{"compound": "Rh2Sb", "space_group": "Fm-3m", "experiment": "Rh2Sb (Pnma): volume = 15.89 Å³/atom (diffraction)", "method": "r2SCAN+rVV10", "V/N [Å^3/atom]": 18}
{"compound": "CsInS6Sn2", "space_group": "P-31m, No. 162", "method": "r2SCAN+rVV10", "V/N [Å^3/atom]": 30}
{"compound": "CaNi5P3", "space_group": "Cmcm, No. 63", "method": "r²SCAN", "V/N [Å^3/atom]": 13}
{"compound": "chalcopyrite AgAlS2", "experiment": "volume = 20.80 Å³/atom (diffraction)", "method": "r2SCAN+rVV10", "V/N [Å^3/atom]": 21}